DFT results

r²SCAN run on V3Rh2Pt [P4/mmm, no. 123] finished: net spin moment (with spin-orbit coupling) = 0.26 μB per formula unit
r²SCAN run on ZrAgGaAl [Pmmm] finished: absorption of a small sphere in water (400 to 700 nm) = 14 μm²/μm³, absorption of a small sphere in water (700 to 1350 nm) = 6.9 μm²/μm³
r²SCAN run on BaIr2Zn2 [I4/mmm, no. 139] finished: unscreened plasma energy of free electrons = 2.32 eV, least unscreened plasma energy over polarisations = 1.87 eV, lowest plasmon = 11.93 eV, sunlight absorbed by an opaque piece = 45 %, daylight through a 10 nm film = 19 %, width of hyperbolic range = 0.00 eV
r²SCAN run on TaNb3S6 [P6322] finished: electron mass (in the ab plane) = 0.95 m_e, electron mass (along c) = 0.59 m_e
r²SCAN run on BaGeN2 [Cmce, no. 64] finished: electron effective mass = 0.36 electron masses
r²SCAN run on Sc2CoGa [Fm-3m, no. 225] finished: reflectance (450 nm) = 48 %, reflectance (550 nm) = 49 %, reflectance (633 nm) = 50 %, reflectance (650 nm) = 49 %
r²SCAN run on KLi3TiO4 [P-1] finished: r2SCAN gap without the coupling = 5.30 eV
HSE run on Mn3FeSn2(PO4)6 [P1, no. 1] finished: calculated least direct gap = 1.53 eV, calculated band gap with spin-orbit coupling = 1.45 eV
r²SCAN run on YCuZnSi2 [I-4m2, no. 119] finished: shear modulus = 55.4 GPa, Young's modulus = 142 GPa, Poisson ratio = 0.28, density = 5.59 g/cm³, hydrostatic bulk modulus = 109 GPa, universal anisotropy index = 0.12
r2SCAN+rVV10 run on C23H19N3S2 [C2, no. 5] finished: energy above hull = 204 meV/atom, cohesive energy = 5.13 eV/atom, density = 1.45 g/cm³
r2SCAN+SOC run on AgAl(SeO4)2 [P-3, no. 147] finished: valence spin splitting = 0.00 meV, valence spin splitting coefficient α = 0.00 eV Å, conduction spin splitting = 0.00 meV, conduction spin splitting coefficient α = 0.00 eV Å
r²SCAN run on CaRuF6 [P312, no. 149] finished: field gradient Vzz (Ca) = -1.40 ×10²¹ V/m², field gradient's asymmetry (Ca) = 0.20, quadrupole coupling size (Ca) = 1.38 MHz, highest NQR line (Ca) = 0.294 MHz, field gradient Vzz (Ru) = 24.8 ×10²¹ V/m², field gradient's asymmetry (Ru) = 0.05
r²SCAN run on Sc2Mg2AuHgZn2 [P-4m2, no. 115] finished: plasma frequency = 4.76 eV, rms Fermi velocity = 7.25 ×10⁵ m/s, resistivity times mean free path = 16.9 ×10⁻¹⁶ Ω m², lowest plasma frequency = 4.35 eV, highest plasma frequency = 4.95 eV, resistivity times mean free path along best axis = 15.6 ×10⁻¹⁶ Ω m²
r²SCAN run on Nb4Ru5Ir [P-1, no. 2] finished: mean Bader basin volume (Nb) = 12.7 Å³, mean Bader basin volume (Ru) = 16.9 Å³, mean Bader basin volume (Ir) = 18.9 Å³
r²SCAN run on Ca2Ni3ZnAs4 [P-4m2, no. 115] finished: states at the Fermi level per eV per atom of its element (Ca 3d) = 0.13, states at the Fermi level per eV per atom of its element (Ni 3d) = 0.50, states at the Fermi level per eV per atom of its element (Zn 3d) = 0.011, states at the Fermi level per eV per atom of its element (As 4s) = 0.022, states at the Fermi level per eV per atom of its element (As 4p) = 0.27
r²SCAN run on NdRuSi [P4/nmm, no. 129] finished: mean interband ε2 from 800 to 2500 nm = 22
r²SCAN run on Pt9Cu3B5 [P-62m, no. 189] finished: elastic constant (C11) = 304 GPa, elastic constant (C12) = 234 GPa, elastic constant (C13) = 222 GPa, elastic constant (C33) = 274 GPa, elastic constant (C44) = 62.4 GPa
r2SCAN shifted to the HSE06 gap run on SrO2 [C2/c, no. 15] finished: refractive index at 589 nm (nearly perpendicular to the bc plane) = 1.66, refractive index at 589 nm (along b) = 1.70, refractive index at 589 nm (at 5° from c) = 1.84
r²SCAN run on SmAlGe [I4_1md, no. 109] finished: formation energy = -0.76 eV per atom
r2SCAN shifted to the HSE06 gap run on Nd3ScO6 [R-3, no. 148] finished: refractive index at 589 nm (across c) = 2.00, refractive index at 589 nm (along c) = 1.99
r2SCAN+rVV10 run on TlGdSeS [R3m, no. 160] finished: calculated least direct gap = 1.68 eV, calculated band gap with spin-orbit coupling = 1.56 eV
r²SCAN run on LaSc2 [R-3m, no. 166] finished: shear modulus = 26.4 GPa, Young's modulus = 64.7 GPa, Poisson ratio = 0.23, density = 4.50 g/cm³, hydrostatic bulk modulus = 39.3 GPa, universal anisotropy index = 0.51
r2SCAN+rVV10 run on BaAuSbTe3 [P2_1/m, no. 11] finished: bulk over shear modulus = 1.86, longitudinal sound speed = 2.94 km/s, transverse sound speed = 1.64 km/s, mean sound speed = 1.83 km/s, Debye temperature = 170 K, minimum lattice thermal conductivity = 0.34 W/(m K)
r²SCAN run on Na4(O2)F5 [C2/m, no. 12] finished: nearest neighbours (O–O) = 1.15 Å, nearest neighbours (O–F) = 2.16 Å, nearest neighbours (Na–F) = 2.23 Å
r2SCAN+rVV10 run on In2(N2H6)F8·2H2O [P-1] finished: electron mass (at 24° from [11−1]) = 0.55 m_e, electron mass (at 16° from [1−10]) = 0.63 m_e, electron mass (at 7° from [111]) = 0.79 m_e
HSE run on InO(OH) [P2_13, no. 198] finished: calculated least direct gap = 3.37 eV, calculated band gap with spin-orbit coupling = 3.35 eV; vs experiment: InO(OH) (Pmn21): optical gap = 3.7 eV (at an unstated temperature, by diffuse reflectance, on a powder)
r²SCAN run on Fe5Ni6Ge [Immm, no. 71] finished: magnetisation = 1.54 T, spin polarisation at Fermi level = -42 %
r²SCAN run on Sc6In2N [Fm-3m, no. 225] finished: states at the Fermi level per eV per atom of its element (Sc 3d) = 1.05, states at the Fermi level per eV per atom of its element (In 5s) = 0.006, states at the Fermi level per eV per atom of its element (In 5p) = 0.18, states at the Fermi level per eV per atom of its element (N 2p) = 0.10
r2SCAN+rVV10 run on MnSbSe2 [P2_1/m, no. 11] finished: quadrupole coupling size (Sb) = 341 MHz, highest NQR line (Sb) = 101 MHz
r2SCAN+rVV10 run on Rb2Li2NpSe4 [C2/m, no. 12] finished: sizes of spin moments (with spin-orbit coupling, Np) = 2.88 μB
r2SCAN+rVV10 shifted to the HSE06 gap run on KTlOsCl6 [C2] finished: calculated onset above band gap = 0.01 eV, onset of direct absorption at 10 per μm = 3.23 eV, direct absorption at 589 nm = 3.0 per μm, efficiency of an ideal solar cell 0.5 μm thick by direct absorption = 24.4 %
r²SCAN run on LaFe3Si2 [P6_3/mmc, no. 194] finished: reflectance (450 nm) = 48 %, reflectance (550 nm) = 51 %, reflectance (633 nm) = 54 %, reflectance (650 nm) = 54 %